Calculated properties

* SiO₂ (silica) [I4₁/amd, no. 141]: r²SCAN energy difference ΔE with respect to the I4̄2d phase 211.5 meV atom⁻¹
* Zr₂HfSiO₈ [Pmmm, no. 47]: PBEsol E_form -3.19 eV/atom
* CoFeB₂ [P2₁/m, no. 11]: LDA (remark: doubtful: it includes the strain energy of another functional's geometry) E_form -0.41 eV/atom
* Mo₅W₂N₇ [P6̄m2, no. 187], +3% biaxial strain in the (0001) plane, other dimensions held: r²SCAN D(E) averaged from about 0.4 eV below to about 0.4 eV above E_F 0.612 states/eV per atom, avg. in-plane stress (+ = tension) 21.91 GPa
* cubic perovskite potassium niobate: LDA softest optical mode frequency at q = 0 (negative if unstable) -135.7 cm-1
* Ru₂ZrBa₃O₉ [P6₃/mmc, no. 194], -1.2% biaxial strain in the (0001) plane: PET-OMAD-S (machine-learned potential) strain energy 3.095 meV atom⁻¹, avg. in-plane stress (+ = tension) -3.075 GPa
* TaMoIn6 [P4/mmm], +1.5% biaxial strain in the (100) plane: PBE total magnetic moment per atom 0.12 μB/atom
* Cs2LiBiCl6 [P4/mmm]: PET-OMat-S (machine-learned potential) V/N 33.5 Å³ per atom
* SnSSe [P3m1, no. 156], P3m1 order with 40% unlike pairs: PET-OMat-S+D3(BJ) (machine-learned potential) V/N 24.2 Å³ per atom
* m-hafnium oxide: RPBE calculated direct band gap 4.092 eV [measured: smallest direct gap = 5.61 eV (monoclinic, powder, 300 K, diffuse reflectance)]
* VTa₃O₈ [Cmmm, no. 65]: PBE ρ 8.502 g/cc, mean nearest-neighbour distance 2.016 Å, cell parameter a 6.787 Å, cell parameter along the b axis 6.874 Å, lattice parameter c 6.044 Å, ⟨d⟩ from the Ta site to its 6 NNs 2.034 Å
* C40 tungsten disilicide, -1.2% biaxial strain in the (0001) plane: HSE06 calculated direct band gap 1.146 eV
* Cu₂CoTi [P4mm, no. 99], at 4.5 GPa: PBEsol DOS(E_F) 0.457 states/eV per atom
* Lu2TaNbO8 [P2], +1.2% biaxial strain in the (010) plane: MACE-MPA-0 (machine-learned potential) strain energy 3.178 meV atom⁻¹, avg. in-plane stress (+ = tension) 3.442 GPa
* ordered In₀.₅Al₀.₅N [Pmc2₁, no. 26]: PET-OMat-S (machine-learned potential) V/N 13.1 Å³ per atom
* ordered W₀.₈Mo₀.₂C [Cm, no. 8]: LDA D(E) averaged from about 0.2 eV below to about 0.2 eV above E_F 0.167 states/eV per atom
* AlGaIn₂O₆ [R3, no. 146], +1% biaxial strain in the (11-20) plane: PBEsol V/N 11.0 Å³ per atom
* WTaSe₄ [P6̄m2, no. 187]: PBE+D3(BJ) D(E) averaged from about 0.2 eV below to about 0.2 eV above E_F 0.431 states/eV per atom
* Al₃Mn₆TiAs₃ [P6̄m2, no. 187]: PET-OMat-S (machine-learned potential) (remark: without LO-TO splitting) maximum zone-center phonon frequency (no LO-TO splitting) 430 cm-1
* zinc aluminate spinel [Fd3̄m, no. 227], -1.6% biaxial strain in the (001) plane: PBE strain energy 4.456 meV atom⁻¹, avg. in-plane stress (+ = tension) -4.422 GPa
* AlTiO₃ [R3c, no. 161]: PBEsol D(E) averaged from about 0.2 eV below to about 0.2 eV above E_F 0.540 states/eV per atom, spin polarization near the Fermi level 99.74 %, largest on-site spin moment 0.682 μ_B
* W3MoSe8 [Pmm2]: optB88-vdW calculated electronic band gap 0.81 eV
* zinc-blende aluminum phosphide [F4̄3m, no. 216], +3% uniaxial strain along [001], other dimensions held: GFN1-xTB (tight binding) strain energy 5.919 meV atom⁻¹, uniaxial tensile stress (negative in compression) 2.915 GPa
* Al₂WMoN₄ [P3m1, no. 156], -0.75% uniaxial strain along [0001]: PBEsol D(E) averaged from about 0.4 eV below to about 0.4 eV above E_F 0.586 states/eV per atom, strain energy 0.983 meV atom⁻¹, uniaxial tensile stress (negative in compression) -3.318 GPa
* ordered Zr₀.₅Hf₀.₅N [Pmmn, no. 59]: RPBE (remark: doubtful: it includes the strain energy of another functional's geometry) E_form -1.56 eV/atom
* CdF₂ (cadmium fluoride), 2D form: WC (remark: doubtful) harmonic average of the effective mass of holes over crystal directions 1.938 m0
* CdSiNCl [P3m1, no. 156]: rev-vdW-DF2 E_form -0.12 eV/atom
* Mg₃Cs₂N₂Se [P6/mmm, no. 191]: MACE-MPA-0 (machine-learned potential) modulus of rigidity (Hill average) 4.24 GPa, Young's modulus (Voigt–Reuss–Hill average) 11.99 GPa, elastic stiffness c11 52.02 GPa, elastic stiffness c12 49.79 GPa, elastic stiffness c13 -0.41 GPa, elastic stiffness c33 32.00 GPa
* ordered In₀.₇₅Ga₀.₂₅N [P6₃mc, no. 186]: GFN1-xTB (tight binding) V/N 16.1 Å³ per atom
* Cd2SeSO8 [Amm2]: PBEsol harmonic average of the effective mass of holes over crystal directions 1.579 m0
* PbSi2C3 [P63mc]: PET-OMat-S (machine-learned potential) E_form 0.54 eV/atom
* SiGe2N4 [P21/m], +1.5% biaxial strain in the (001) plane, other dimensions held: HSE06@PBE calculated electronic band gap 4.07 eV